Simulation summary

Task: estimate the DD-r2SCANH with spin-orbit coupling result for beta-PtO2 (Pnnm).
Answer: theoretical E$_{g}$ 1.42 eV
As measured, PtO2 (P-3m1) has a band gap of 1.8 eV (nanostructure, quoted from Jin et al.).

Task: estimate the r²SCAN result for LiPdH (P4/mmm).
Answer: density ρ 6.35 g cm⁻³, signed distance to the hull of all other phases (positive above) -6 meV per atom, crystal binding energy relative to isolated atoms 3.09 eV per atom and density of states at the Fermi level 0.17 per eV per atom

Q: What does PBEsol give for SrCu$_{2}$Zn (R-3m)?
A: The density ρ is 5.80 g cm⁻³ and the density of states at the Fermi level is 0.45 per eV per atom.

Q: What does LDA give for AcNiSb (P6$_{3}$/mmc) (compare: mixture)?
A: The volume in the local-density approximation is 24.17 Å3/atom and the LDA-calculated formation enthalpy ΔH$_{f}$ at 0 K is -0.827 eV per atom.

Task: estimate the r²SCAN result for Li3(N3)Br2 (C2).
Answer: density ρ 2.44 g cm⁻³

Task: estimate the r²SCAN result for LiCa2Al3 (R-3m).
Answer: magnetic moment 0.00 μB/atom

Task: estimate the HSE06 result for Ba$_{3}$In$_{2}$UO$_{9}$ (P-3m1).
Answer: theoretical E$_{g}$ 3.20 eV

Task: estimate the r2SCAN+rVV10, averaged at 300 K result for Cu$_{3}$GaTe$_{2}$I$_{2}$ (P-4m2).
Answer: average effective mass of holes 0.62 m0

Q: What does PBEsol give for Zr2Cu2Ga (P4/mbm)?
A: The Allen–Dynes logarithmic average frequency is 14.5 meV, the London magnetic penetration depth of the defect-free crystal is 85 nm, the superconducting coherence length in the clean limit is 798 nm and the electron–phonon coupling constant times mean square phonon energy is 117 meV².

Q: What does PBEsol give for CaZn$_{2}$ (Imma)?
A: The phonon contribution to the resistivity at room temperature along the best-conducting axis is 17.82 μΩ cm, the electrical resistivity anisotropy ratio (max/min) is 1.33, the phonon-limited electrical resistivity at 77 K from the Ziman formula is 3.76 μΩ cm, the temperature coefficient of the phonon-limited resistivity at room temperature is 0.35 % per K, the Drude scattering time τ at room temperature is 11.2 fs and the unscreened plasma energy ħω_p calculated with the PBEsol functional is 4.59 eV.

Q: What does r²SCAN give for BaAl4S7 (P63mc)?
A: The density ρ is 2.85 g cm⁻³ and the crystal binding energy relative to isolated atoms is 4.59 eV per atom.

Task: estimate the r²SCAN result for antiperovskite Fe$_{3}$NiN.
Answer: largest atomic magnetic moment 2.57 μB, spontaneous magnetization 1.94 T, absolute spin polarisation at the Fermi level 72 % and energy by which FM order is favored over the best competing order 102 meV per magnetic atom
As measured, Fe3NiN (Pm-3m) has a saturation moment per atom of 1.44 μB.

Task: estimate the r²SCAN result for Pr2MgAg3Au4 (R-3m).
Answer: density ρ 10.91 g cm⁻³ and density of states at the Fermi level 0.448 per eV per atom

Q: What does r2SCAN+rVV10, from the Fermi surface give for Cu4TeS3 (P-43m)?
A: The average plasma frequency is 3.73 eV.

Q: What does linear response in r2SCAN give for Li$_{5}$InB$_{4}$ (P2/m)?
A: The electron-phonon coupling constant is 0.53.

Task: estimate the anisotropic Eliashberg theory in PBEsol result for Ta3Sb (Pm-3n).
Answer: superconducting transition temperature from anisotropic Eliashberg theory 0.0 K
Measurements on it find a superconducting temperature of 0.72 K (A15).

Q: What does r²SCAN give for PbAl2O4 (Ama2)?
A: The static dielectric constant κ is 15.6.

Q: What does r²SCAN give for calcium carbonate (P-1)?
A: The formation energy is -2.43 eV per atom.
Experimentally, CaCO3 (trigonal, R-3c) has a formation enthalpy of -1207 kJ/mol.

Q: What does r2SCAN+rVV10 give for SnIBr (Imma)?
A: The CBM effective mass is 0.21 m0.

Q: What does r²SCAN give for β-zinc molybdate?
A: The ion-clamped dielectric constant is 5.46, the frequency of the lowest Γ-point optical mode is 91 cm^-1, the highest zone-centre vibrational frequency including the LO shift is 899 cm^-1 and the average polar-mode frequency ⟨ω⟩ is 192 cm^-1.

Task: estimate the r²SCAN result for LiPtIn$_{2}$ (Fm-3m).
Answer: energy width of the hyperbolic regime 0.00 eV, chroma in the L*a*b* color space 8, L* colour parameter 73, CIELAB a* -6, b* component in CIE L*a*b* color space -5 and smallest principal plasma frequency ħω_p 7.24 eV

Task: estimate the r2SCAN+rVV10 result for ZrSe2Cl2 (C2/m).
Answer: density ρ 4.28 g cm⁻³, signed distance to the hull of all other phases (positive above) -9 meV per atom and crystal binding energy relative to isolated atoms 4.39 eV per atom

Q: What does r²SCAN give for SrRh$_{3}$Pb$_{5}$ (P6/mmm)?
A: The density ρ is 10.11 g cm⁻³, the crystal binding energy relative to isolated atoms is 3.78 eV per atom and the density of states at the Fermi level is 0.534 per eV per atom.

Q: What does r2SCAN with independent particles and HSE06's gap, where absorption reaches 1 per μm give for TiNbSbO$_{6}$ (P2$_{1}$/c) (remark: by direct transitions alone, 0.22 eV above the indirect gap)?
A: The optical absorption edge taken at α = 1 μm⁻¹ is 3.34 eV.

Q: What does r²SCAN give for Mo$_{2}$CoGa$_{2}$B$_{2}$ (Cmmm) (remark: the magnetic order is undecided)?
A: The largest atomic magnetic moment is 0.79 μB, the spontaneous magnetization is 0.07 T, the absolute spin polarisation at the Fermi level is 3 % and the energy by which FM order is favored over the best competing order is 1 meV per magnetic atom.

Q: What does PBEsol give for ScCuAs2 (P4/nmm) (wavelength: 1550, thickness: 10)?
A: The b* component in CIE L*a*b* color space is 0.00, the chroma in the L*a*b* color space is 2, the solar-weighted absorptance of a planar surface is 40 %, the visible light transmittance of a film 10 nm thick is 23 %, the energy width of the hyperbolic regime is 0.27 eV and the ΔR between polarizations at 1550 nm is 37 points.

Q: What does PBEsol give for BaNi$_{2}$P$_{2}$ (I4/mmm)?
A: The mean atomic volume is 17.6 Å3/atom.

Task: estimate the r2SCAN+rVV10, calibrated result for Gd2SbO4Br (P4/mmm).
Answer: δ$_{IS}$(¹²¹Sb) -12.01 mm/s

Q: What does r2SCAN+rVV10, from the optical spectrum give for MgIrCuSn (F-43m)?
A: The ħω_p (Drude) is 6.84 eV.

Q: What does r2SCAN+rVV10 give for CsAuSe (P63/mmc)?
A: The theoretical E$_{g}$ is 0.00 eV.

Q: What does DD-r2SCANH with spin-orbit coupling give for Re$_{2}$O$_{5}$(SO$_{4}$)$_{2}$ (Pbcm)?
A: The offset of the lowest direct gap above the band gap computed with DD-r²SCANH is 0.00 eV.

Q: What does HSE06 give for Tc5ZnGa3Si6 (P1)?
A: The theoretical E$_{g}$ is 0.84 eV.